DFT results

Calculations on YSc2AlN4 in Cmmm with TASK yield a theoretical largest gap near EF of 1.025 eV and a theoretical HOMO-LUMO gap of 1.025 eV.

With r2SCAN, we obtain for In_Zn (site 2 of 2) in MgHgZn2Te4 in R3m (1 out of 8) (remark: doubtful) a theoretical largest gap near EF of 0.671 eV.

With LDA, we obtain for Ge_i× in Ge2Si3 in I-4m2 (50-atom host supercell) a theoretical largest gap near EF of 0.310 eV and a theoretical HOMO-LUMO gap of 0.000 eV.

With r2SCAN, we obtain for a neutral N vacancy in PbC2N2S2 in C2/c (28-atom cell) (remark: doubtful) a theoretical largest gap near EF of 1.199 eV.

With HSE12s, we obtain for Y_Bi (site 1 of 2) in rhombohedral BaBiO3 in R-3 (1 out of 6) a theoretical largest gap near EF of 1.425 eV and a theoretical HOMO-LUMO gap of 1.425 eV.

Measurements on Sr2SnO4 (Cmce) find an optical gap of 4.6 eV (roughly, at an unstated temperature, by optical absorption). With r²SCAN+D3(BJ), we obtain for Sr2SnO4 in Cmce a theoretical largest gap near EF of 3.760 eV and a theoretical HOMO-LUMO gap of 3.760 eV.

With HSE06, we obtain for Pb substituting for Al in ZnInAlTe4 in I-4 (1 in 5) a theoretical largest gap near EF of 0.727 eV, a theoretical HOMO-LUMO gap of 0.539 eV, a total magnetic moment per cell of 1 Bohr magnetons and a largest single-site spin moment (m_max) of 0.127 Bohr magnetons.

When undoped ZnTe (F-43m) is measured, the band gap is 2.26 eV (bulk). Calculations on Ta substituting for Zn in ZnTe in F-43m (1 in 16) with HSE06 yield a theoretical largest gap near EF of 1.122 eV, a theoretical HOMO-LUMO gap of 0.086 eV, a total magnetic moment per cell of 3 Bohr magnetons and a largest single-site spin moment (m_max) of 1.690 Bohr magnetons.